| formula | symmetry | system | theory | remark | result | lab value |
|---|---|---|---|---|---|---|
| GeBi₂Te₄ | R3̄m | -1.5% strain applied along the [11̄00] axis | r2SCAN+rVV10 | without LO-TO splitting | highest optical phonon frequency at Γ 155 cm⁻¹ | unstrained GeBi2Te4 (R-3m): highest zone-centre phonon = 159.8 cm⁻¹ (single crystal, 4 K, Raman scattering) |
| CaLiSb | I4/mmm | - | DFT-PBEsol | - | B_0 37 GPa | - |
| W2Co3Al | Cmmm | - | DFT-PBEsol | - | θ_D from the mean sound velocity 438.2 K | - |
| niobium monotelluride | P6₃/mmc | - | HISS | - | near-Fermi-level density of states (DOS, window half-width ≈ 0.2 eV) 0.561 states/eV per atom; Fermi velocity averaged over the Fermi surface 5.544 10⁵ m/s | - |
| LaSc2F3At6 | Cm | - | r2SCAN+D3(BJ) | - | average Sc-site bond length (3 nearest neighbors) 2.286 Å | - |
| Mg₂Al₂S₃Te₂ | P3̄m1 | 3 GPa | HSE06+D3 | - | calculated minimum direct band gap 3.683 eV | - |
| NbCrN | P4/nmm | - | HSE12s | without LO-TO splitting | highest optical phonon frequency at Γ 606 cm⁻¹ | - |
| ZrPt₅Sb | P4/mmm | - | mBEEF | - | near-Fermi-level density of states (DOS, window half-width ≈ 0.2 eV) 0.481 states/eV per atom | - |
| scheelite scandium vanadate | - | - | DFT-HSE06 | - | calculated energy gap 4.0 eV | ScVO4 (I41/amd): optical gap = 3.49 eV (77 K, lowest band of the luminescence excitation spectrum) |
| NaGaSe2O8 | C2/m | - | DFT-HSE06 | - | volume 13 Å³ per atom | - |
| FeIr2Al3 | P4/mmm | - | MACE-MPA-0 (machine-learned potential) | - | volume 13 Å³ per atom | - |
| CsLiTeCl₆ | P312 | 8 GPa | DFT-PBEsol | - | volume 24 Å³ per atom | - |
| HfRuCoAl | F4̄3m | - | r2SCAN+SOC | - | calculated energy gap 0.0 eV | - |
| BaMoBiO6 | P312 | - | DFT-HSE06 | - | lowest ω_opt(Γ) (< 0 if imaginary) 44.60 cm⁻¹ | - |
| Cd3WN4 | I-42m | - | DFT-PBEsol | - | c33 164.5 GPa; c44 46.69 GPa; Hill-averaged Poisson ratio 0.368; longitudinal wave speed c_L in a polycrystal 4.788 km/s; transverse acoustic velocity v_T in polycrystalline form 2.191 km/s; θ_D from the mean sound velocity 297.9 K | - |
| ordered VCoSi₀.₇₅Ge₀.₂₅ | P4̄3m | - | DFT-HSE06 | - | formation enthalpy -0.4 eV atom⁻¹ | - |
| Ba₃AlO | Pm3̄m | lattice parameters set to Ba₃InO values | DFT-PBEsol | - | near-Fermi-level density of states (DOS, window half-width ≈ 0.2 eV) 0.960 states/eV per atom | - |
| Mo₅W₄ | P3̄m1 | - | r2SCAN+SOC | - | volume 16 Å³ per atom | - |
| HfTeH₂ | R3̄m | - | rev-vdW-DF2 | without LO-TO splitting | highest optical phonon frequency at Γ 1290 cm⁻¹ | - |
| orthorhombic potassium cyanide | Pmmn | - | DFT-r2SCAN | without LO-TO splitting | highest optical phonon frequency at Γ 2144 cm⁻¹ | - |
| ordered ScAl₀.₇₅Ga₀.₂₅O₃ | P1̄ | - | DD-RSH-CAM | - | calculated minimum direct band gap 8.551 eV | - |
| Nb6RhAu | Pm-3 | - | HSE03 | - | near-Fermi-level density of states (DOS, window half-width ≈ 0.2 eV) 0.849 states/eV per atom; G_H 87.50 GPa; polycrystalline Young's modulus (Hill) 230.5 GPa; c11 387.0 GPa; c12 121.5 GPa; c44 65.79 GPa | - |
| SrMgPdGe₂ | I4̄m2 | shear strain of +1.5% between the [100] and [001] directions | DFT-r2SCAN | - | near-Fermi-level density of states (DOS, window half-width ≈ 0.2 eV) 0.311 states/eV per atom; strain energy 0.764 meV per atom; σ_shear 0.772 GPa | - |
| HfRh₂Co | P4/mmm | - | DFT-r2SCAN | - | density ρ 12.51 g/cm3; ⟨d_NN⟩ 2.711 Å; a-axis lattice constant 4.024 Å; unit-cell edge length c 3.633 Å; average Co-site bond length (12 nearest neighbors) 2.756 Å | - |